rhombohedral SnGeSeTe (space group R-3m), R-3m configuration, 25% heteroatomic pairs / PET-MAD-S 1.6 (machine-learned potential) / V/N: 27 Å³/atom
Ni5GeS2 (space group I4/mmm) / rev-vdW-DF2 / V/N: 14 Å³/atom
HgMgSeTe (space group P3m1) / DFT-PBEsol / V/N: 31 Å³/atom
Rh2Cu7 (space group Fmmm) / DFT-HSE06 / V/N: 12 Å³/atom
2H-NbS₂, (0001) plane strained biaxially by +1.5% / GFN1-xTB (tight binding) (remark: doubtful: it relaxed to a cell whose proportions differ from the given one's by over 8%) / V/N: 16 Å³/atom
tetragonal FeIrPt₆ (space group I4/mmm), (001) plane strained biaxially by +2% / DFT-PBEsol / V/N: 15 Å³/atom
SnZnGe2O6 (space group R3), R3 order with 42% unlike pairs / DFT-r2SCAN / V/N: 14 Å³/atom
87R-SiC (space group R3m), +1.5% uniaxial strain along [1-100] / DFT-r2SCAN / V/N: 10 Å³/atom; vs experiment: unstrained SiC (R3m): volume = 10.35 Å³/atom (diffraction)